We ran TPSS on AgSc4Zr (space group P4/mmm) (remark: doubtful: it includes the strain energy of another functional's geometry) and found that its E_f is -0.05 eV/atom. We ran r²SCAN on ZnAl4As4S (space group R3m) (+0.8% biaxial strain in the (0001) plane) and found that its E_strained − E_unstrained is 1.464 meV per atom and its mean in-plane stress (negative in compression) is 1.301 GPa. We ran r²SCAN on Hg5Se4Te (space group R3m) ([0001] axis strained uniaxially by -1.2%) and found that its E_strained − E_unstrained is 0.750 meV per atom and its applied uniaxial stress (σ > 0 for tension) is -0.643 GPa. When antiperovskite InSc3N is calculated with r²SCAN, the unit-cell parameter a is 4.464 Å, the crystal density is 4.923 g cm⁻³, the mean distance to the closest neighbouring atom is 2.417 Å and the mean bond length at the Sc site for 2-fold coordination is 2.232 Å. As measured, it has a = 4.45 Å (powder). When AgRuSc2C (space group P4/mmm) is calculated with GGA-PBEsol (remark: without LO-TO splitting), the top zone-centre optical mode is 772 cm⁻¹. When SiPb (space group Iba2) is calculated with HSE12s, the average volume per atom is 26.8 Å³ per atom. We ran r²SCAN on Ga3InP3Sb (space group P3m1) (-0.8% (11-20) biaxial strain) and found that its average volume per atom is 23.5 Å³ per atom. We ran r²SCAN on KRbLaAsSe4 (space group P2/m) and found that its crystal density is 4.422 g cm⁻³, its mean distance to the closest neighbouring atom is 2.981 Å, its unit-cell parameter a is 7.375 Å, its b lattice parameter is 4.260 Å, its c is 8.203 Å and its angle β between the conventional lattice vectors a and c is 107.6 °.